Simulation summary

Formula	Space group	System	Theory	Remark	Computed minimum direct band gap [eV]	expt.
orthorhombic InAlPAs	Pmm2, orthorhombic	at 0.5 gigapascals	GW (G0W0 from LDA)	-	1.280	-
cubic CaF2 (calcium fluoride)	Fm-3m, cubic	-	GGA-PBE	-	8.021	smallest direct gap 11.7 eV (fluorite, single crystal, Γ15-Γ1 interband transition, above exciton peak, reflection spectra)
monoclinic Li4SiGeO6	Cm, monoclinic	+2.4% strain applied along the [001] axis	HSE06@PBE	-	6.306	-
rock-salt CaS	Fm-3m	-	GW (G0W0 from LDA)	-	5.116	smallest direct gap 5.3 eV
PbHgSTe	R3m	-	LDA	-	0.558	-
monoclinic SnGeSiN4	Pm, monoclinic	+0.5% strain applied along the [100] axis	GGA-PBEsol	-	1.619	-
argutite (GeO2)	-	Pnnm before geometry optimization	GGA-PBEsol	-	1.559	band gap 4.68 eV (rutile, 10 K, optical absorption)
tetragonal HfZrSi2O8	I-4, tetragonal	+2% strain applied along the [001] axis	GW (G0W0 from PBE)	-	6.603	-
hexagonal GeHfO4	P-6m2, hexagonal	-	HSE06@PBE	-	6.168	-
monoclinic Ge2Sb2Te5	Cm, monoclinic	+1.2% strain applied along the [001] axis	GGA-PBEsol	doubtful: the gap is so narrow that the bands may be crossed or inverted	0.131	unstrained Ge2Sb2Te5 (alloy, P-3m1): optical gap 0.5 eV (optical absorption edge)
InHF2	P4/mmm	+3% biaxial strain in the (001) plane	GGA-PBE	-	1.760	-
tetragonal Ga2Al2PAs3	P-4m2, tetragonal	-	HSE06@PBE	-	1.928	-
cubic Cs2PbGeI6	Fm-3m, cubic	(001) biaxial strain, ε = +1%	HSE06@PBE	-	1.213	-
monoclinic KNO2	Cm, monoclinic	-	r²SCAN	-	2.994	-
monoclinic Ge3Si7	Cm, monoclinic	[001], [010] shear strain component = +3%	GGA-PBE	-	0.952	-
rhombohedral SrCaF4 (strontium calcium fluoride)	R-3m, rhombohedral	-	r²SCAN	-	7.904	-
trigonal GeSb4Te7	-	-	HSE06@PBE	doubtful: the step to a band edge, which was taken from another method's bands, may not hold here	0.303	-
MoS2 (molybdenum sulfide)	-	two-dimensional (2D) nanosheet, under an in-plane biaxial strain of +1.2%	HSE06@PBE	-	2.162	-
cubic Li2O (lithium oxide)	Pn-3m, cubic	-	GGA-PBEsol	-	3.186	-
CuPt-ordered InGaP2	R3m	+0.5% uniaxial strain along [0001]	HSE06@PBE	-	1.437	unstrained Ga0.5In0.5P (CuPt-ordered, R3m): band gap 1.85 eV (298 K, ordered alloy, smallest gap observed)
orthorhombic Sn9Si3O16	C222, orthorhombic	(001) biaxial strain, ε = -3%	r²SCAN	-	1.040	-
cubic TaRuSb (tantalum ruthenium antimonide)	F-43m, cubic	-	GGA-PBE	-	1.821	-
cubic Na3YBr6 (sodium yttrium bromide)	Fm-3m, cubic	-	r²SCAN	-	3.832	-
monoclinic LaLuSi2O7	C2, monoclinic	-	revTPSS	-	4.839	-
trigonal MgCdZn2S4 (magnesium cadmium zinc sulfide)	P3m1, trigonal	-	HSE06@PBE	-	2.774	-
monoclinic SnSi4 (tin silicide)	Cm, monoclinic	(001) biaxial strain, ε∥ = +2.4%, ε⊥ = 0	HSEsol	-	0.679	-
orthorhombic CsCu2I3 (cesium copper iodide)	Cmcm, orthorhombic	-	PBE+D3	-	1.873	-
Ga2Al3P3As2	Cm	-3% biaxial strain in the (100) plane	PBE0@PBE	-	3.009	-
orthorhombic BaZrSe3 (barium zirconium selenide)	Pnma, orthorhombic	-	HSE	-	1.055	-
trigonal BaCa2F6 (barium calcium fluoride)	P-3m1, trigonal	fixed SrCa2F6 cell	GGA-PBE	-	7.266	-
monoclinic GaScO3 (gallium scandium oxide)	Cm, monoclinic	-	LDA	-	2.834	-
rock salt NaBr	Fm-3m, cubic	at 6 gigapascals	GW (G0W0 from PBE)	-	7.040	NaBr (Fm-3m) at ambient pressure: band gap 7.7 eV (single crystal)